DFT results

Crystal; Symmetry; Case; Functional; Result; expt.
Mg3BN3; P4/mmm; -; HSE06; computed direct band gap 1.564 eV; -
Pb₄Se₃Te; P2₁/m, monoclinic; -; r2SCAN; computed direct band gap 0.765 eV; -
Au₂RbAsS₄; I222, orthorhombic; (010) facet, 11.8 Å film; HSE06; computed direct band gap 2.697 eV; -
MoWS₃Se; Cm, monoclinic; two-dimensional (2D) nanosheet, 3 layers; HSE06+D3(BJ); computed direct band gap 1.175 eV; -
HgCd₄S₅; Imm2, orthorhombic; (100) facet, 8.3 Å film; LDA; computed direct band gap 1.303 eV; -
Ga₅NP₃As; R3m, rhombohedral; (112̄0) facet, 7.5 Å film; HISS; computed direct band gap 2.299 eV; -
TlFrCl₃; Fm3̄m, cubic; (110) facet, 7.8 Å film; PBEsol; computed direct band gap 2.196 eV; -
Sr₈N₄O; F4̄3m, cubic; -; HSE06; "computed direct band gap 1.023 eV; harmonic mean of the directional hole effective masses 0.698 mₑ"; -
CdPb₃S₄; Imm2, orthorhombic; (100) facet, 6.1 Å film; PBEsol; computed direct band gap 0.615 eV; -
WMoO6; Pm; -; PBEsol; computed direct band gap 2.391 eV; -
In₂PAs; Pca2₁, orthorhombic; (100) facet, 3.6 Å film; HSEsol; computed direct band gap 2.603 eV; -
TeSe; P2₁2₁2₁, orthorhombic; (001) facet, 16.8 Å film; PBEsol; computed direct band gap 0.500 eV; bulk Se0.5Te0.5 (alloy, P3121): optical gap = 0.75 eV (approximate, nominal composition, optical absorption)
CdS; Pmmn, orthorhombic; -; TASK; computed direct band gap 2.700 eV; CdS (P63mc): band gap = 2.42 eV
RbCl₃; P1̄, triclinic; (100) facet, 5.5 Å film; LDA; computed direct band gap 2.475 eV; -
Si₂Te₂I; P1̄, triclinic; -; rVV10; computed direct band gap 1.259 eV; -
BiBaLi; P4/nmm, tetragonal; (100) facet, 12.4 Å film; HISS; computed direct band gap 1.361 eV; -
Zn₂NBr; Pna2₁, orthorhombic; (100) facet, 6.2 Å film; HSE06; computed direct band gap 3.338 eV; bulk Zn2NBr (Pna21): band gap = 3.28 eV
AlInSrTe₄; P4/nbm, tetragonal; -; HSE06; computed direct band gap 1.775 eV; -
Ga₂InSc₂N₅; C2/m, monoclinic; (100) facet, 10.4 Å film; r2SCAN; computed direct band gap 0.795 eV; -
RhAgRb₂Cl₆; -; thin film exposing the (101̄0) face, about 12 Å thick (on the ordered crystal's own axes), with K for the outermost Rb; r2SCAN; computed direct band gap 1.786 eV; -
TaNaN₂; I4̄2d, tetragonal; (110) facet, 11.3 Å film; r2SCAN+D3(BJ)-ATM; computed direct band gap 1.501 eV; -
Sr₂TeBr₂; R3̄m, rhombohedral; two-dimensional (2D) nanosheet, 2 layers; optB88-vdW; computed direct band gap 3.147 eV; -
RhGaSe3; P21/m; sheet, 1 layer; r2SCAN+D3(BJ); computed direct band gap 1.106 eV; -
LiNaSeO₄; I4̄, tetragonal; -; HSE06; computed direct band gap 6.395 eV; -
BeHgS2; R3m; (11-20) surface, 7.5 Å film; MS-PBEl; computed direct band gap 1.976 eV; -
Au₄Rb₃Cs; R3̄m, rhombohedral; (112̄0) facet, 11.5 Å film; HSE06; computed direct band gap 1.293 eV; -
Sn₂Ge₃Se₄Te; Cm, monoclinic; (010) facet, 4.1 Å film; HISS+SOC; computed direct band gap 1.657 eV; -
InSbTe₃; Pnma, orthorhombic; two-dimensional (2D) nanosheet, 3 layers; HSE06+D3(BJ); "computed direct band gap 1.220 eV; harmonic mean of the directional hole effective masses 0.376 mₑ"; -
SrNa₂O₂; P3̄m1, trigonal; (112̄0) facet, 11.2 Å film; LDA; computed direct band gap 2.024 eV; -
SnGe; P21; -; HISS; computed direct band gap 0.756 eV; -
Hg3ZnSe2Te2; R3m; (11-20) surface, 8.8 Å film; HSE06; computed direct band gap 1.521 eV; -
InCaCsBr₆; P312, trigonal; (112̄0) facet, 14.4 Å film; HSE06; computed direct band gap 3.538 eV; -